In experiments on unstrained K3Li2Nb5O15 (P4bm), the band gap is 3.2 eV (298 K). Within DFT-HSE06, tetragonal tungsten bronze K₃Li₂Nb₅O₁₅ [P4/mbm, No. 127] ((110)-plane biaxial strain: +3%, cell clamped out of plane) is found to have a theoretical direct gap Eg,dir of 3.402 eV, a harmonic average of the effective mass of holes over crystal directions of 1.942 mₑ, a strain energy Es of 29.61 meV/atom and a ⟨σ∥⟩ (tension positive) of 11.64 GPa.
MgNbO₆V [Cm, No. 8] was studied in DFT-HSE06, where its theoretical direct gap Eg,dir equals 4.168 eV and its harmonic average of the effective mass of holes over crystal directions equals 2.016 mₑ.
Within DFT-HSE06, Hf₂Se₆Sn [C2/m, No. 12] is found to have a theoretical direct gap Eg,dir of 1.510 eV.
Within DFT-HSE06, Co₂Si₃W [P4̄m2, No. 115] (ε_biax = -0.8% in the (001) plane) is found to have a theoretical direct gap Eg,dir of 0.805 eV, a strain energy Es of 2.236 meV/atom and a ⟨σ∥⟩ (tension positive) of -3.277 GPa.
AlInS₆Zn₃ [R3, No. 146] was studied in GW (G₀W₀@HSE06), where its theoretical direct gap Eg,dir equals 3.743 eV.
Within HSEsol+SOC, Ba₄NaO₁₂Ta₃ [Im3̄m, No. 229] is found to have a theoretical direct gap Eg,dir of 4.494 eV and a harmonic average of the effective mass of holes over crystal directions of 0.902 mₑ.
Within TPSS, LaTlSeTe [R3m] is found to have a theoretical direct gap Eg,dir of 2.108 eV.
AgCuHfRb₂Te₄ [C222, No. 21] (external pressure of 1 GPa) was studied in SCAN0, where its theoretical direct gap Eg,dir equals 3.208 eV.
CN₆O [Pnma, No. 62] (external pressure of 3 GPa) was studied in r2SCANh, where its theoretical direct gap Eg,dir equals 4.445 eV and its median optical transition energy equals 7.533 eV.
BeCu₂GeS₄ [I4̄, No. 82] (ε_biax = -0.5% in the (001) plane) was studied in GW (G₀W₀@r2SCAN), where its theoretical direct gap Eg,dir equals 2.146 eV and its median optical transition energy equals 6.336 eV.
MgMo₂N₄Zn [P3̄m1, No. 164] (-3.6% strain along [0001], no Poisson relaxation) was studied in mTASK, where its theoretical direct gap Eg,dir equals 2.186 eV.
Experiment gives TiO2 (anatase, I41/amd) a smallest direct gap of 3.98 eV (experiment quoted from earlier work). baddeleyite-type titanium dioxide was studied in PBE0, where its theoretical direct gap Eg,dir equals 4.779 eV.
YScAl2N4 [I-4m2] was studied in DFT-HSE06, where its theoretical direct gap Eg,dir equals 2.118 eV and its median optical transition energy equals 8.105 eV.
FeBr3 [R-3] (at 2 GPa) was studied in mBEEF, where its theoretical direct gap Eg,dir equals 1.075 eV.
When WSe2 (P63/mmc) is measured, the smallest direct gap is 1.69 eV (as the energy of the A exciton, extrapolated to 0 K, by reflectance contrast spectroscopy, on a flake 20 nm thick). tungsten diselenide [P6̄m2, No. 187] (external pressure of 8 GPa) was studied in evGW@r2SCAN, where its theoretical direct gap Eg,dir equals 2.582 eV.
Fe₂GeHf [Fm3̄m, No. 225] was studied in mBJ, where its theoretical direct gap Eg,dir equals 0.838 eV.
Within DFT-HSE06, MgPbSe₃Zn [P3m1, No. 156] is found to have a theoretical direct gap Eg,dir of 2.111 eV.
SSeSn [P6₃mc, No. 186] (ε_biax = +1% in the (0001) plane) was studied in DFT-HSE06, where its theoretical direct gap Eg,dir equals 1.752 eV.
C₂N₄Si [Pn3̄m, No. 224] was studied in DFT-r2SCAN, where its theoretical direct gap Eg,dir equals 4.821 eV.
CuIO₂Sr₂ [R3̄m, No. 166] was studied in WC, where its theoretical direct gap Eg,dir equals 2.548 eV.
Experiment gives Ga2Te5 (I4/m) a smallest direct gap of 1.36 eV (film, optical absorption corrected for scattering). Within DFT-HSE06, digallium pentatelluride [I4/m, No. 87] (ε_[100] = +2%, uniaxial) is found to have a theoretical direct gap Eg,dir of 1.748 eV.
Within r2SCAN0, AlGeO₆Ta [P4₂nm, No. 102] (ε_[001] = +1%, uniaxial) is found to have a theoretical direct gap Eg,dir of 4.822 eV.
BaO₁₂Sn₄SrTi₂ [I4mm, No. 107] was studied in M06-2X, where its theoretical direct gap Eg,dir equals 6.530 eV.
In the lab, unstrained GaP (phase not stated) shows a smallest direct gap of 2.84 eV (77 K, approximate, direct absorption edge, electroabsorption). gallium phosphide [Pa3̄, No. 205] (keeping the GaAs lattice) was studied in r2SCAN+D3(BJ), where its theoretical direct gap Eg,dir equals 0.272 eV.
GeSe2 [P21/c] was studied in PBE0, where its theoretical direct gap Eg,dir equals 3.433 eV.
Within LC-ωPBE, F₆HfInNa [P312, No. 149] (ε_biax = +2% in the (101̄0) plane) is found to have a theoretical direct gap Eg,dir of 10.67 eV.
Within rev-vdW-DF2, Ge₂S₅Se₃Sn₂ [P3m1, No. 156] (external pressure of 2 GPa) (remark: doubtful: the gap is so narrow that the bands may be crossed or inverted) is found to have a theoretical direct gap Eg,dir of 0.584 eV.
Li₂SSe₃Ta₂ [P3m1, No. 156] was studied in DFT-r2SCAN, where its theoretical direct gap Eg,dir equals 1.326 eV.
Within HISS, Hg₃PbS₄ [P4̄3m, No. 215] is found to have a theoretical direct gap Eg,dir of 2.295 eV and a harmonic average of the effective mass of holes over crystal directions of 1.259 mₑ.
Cs₂Te₃ [Cmc2₁, No. 36] (+2% strain along [100], no Poisson relaxation) was studied in HSE06@PBE, where its theoretical direct gap Eg,dir equals 1.153 eV.
Within DD-RSH-CAM, C₆H₄N₂Se [P2₁/c, No. 14] is found to have a theoretical direct gap Eg,dir of 5.892 eV.
Within r2SCAN+D3(BJ), Cl₃InK [R3, No. 146] is found to have a theoretical direct gap Eg,dir of 3.080 eV.